r²SCAN+U predicts that RbNaNpF6 [P-31c] has a Na quadrupolar coupling magnitude of 0.582 MHz, a highest pure quadrupole resonance frequency of sodium of 0.291 MHz, a Vzz(F) of 2.84 ×10²¹ V/m² and an asymmetry parameter of the electric field gradient at F of 0.25.
r²SCAN gives Mg2PdCu [No. 123] a Pd quadrupolar coupling magnitude of 43.5 MHz, a highest pure quadrupole resonance frequency of palladium of 13.0 MHz, a Vzz(Cu) of 0.99 ×10²¹ V/m², an asymmetry parameter of the electric field gradient at Cu of 0.00, a Cu quadrupolar coupling magnitude of 5.28 MHz and a highest pure quadrupole resonance frequency of copper of 2.64 MHz.
r²SCAN gives LaCmO2Cl2 [No. 99] an O quadrupolar coupling magnitude of 0.660 MHz and a highest pure quadrupole resonance frequency of oxygen of 0.176 MHz.
r²SCAN+U+rVV10 predicts that In4VCl6 [P4/mnc] has a V quadrupolar coupling magnitude of 1.21 MHz and a highest pure quadrupole resonance frequency of vanadium of 0.258 MHz.
r²SCAN predicts that Sc12Ni6Ag [No. 204] has a Ni quadrupolar coupling magnitude of 28.3 MHz, a highest pure quadrupole resonance frequency of nickel of 15.8 MHz and a Vzz(Ag) of 0.00 ×10²¹ V/m².
r²SCAN predicts that Nb8V2Mo [No. 12] has a Mo quadrupolar coupling magnitude of 1.13 MHz and a highest pure quadrupole resonance frequency of molybdenum of 0.337 MHz.
r²SCAN gives paraelectric lithium metaniobate a Nb quadrupolar coupling magnitude of 4.18 MHz, a highest pure quadrupole resonance frequency of niobium of 0.697 MHz, a Vzz(O) of 1.11 ×10²¹ V/m², an asymmetry parameter of the electric field gradient at O of 0.20, an O quadrupolar coupling magnitude of 0.690 MHz and a highest pure quadrupole resonance frequency of oxygen of 0.205 MHz. Measurements on LiNbO3 (R3c) find a quadrupole coupling of 22.02 MHz (for Nb, for ⁹³Nb).
r²SCAN gives SrNiSn [No. 12] a Ni quadrupolar coupling magnitude of 12.1 MHz, a highest pure quadrupole resonance frequency of nickel of 6.75 MHz, a Vzz(Sn) of 17.6 ×10²¹ V/m² and an asymmetry parameter of the electric field gradient at Sn of 0.88.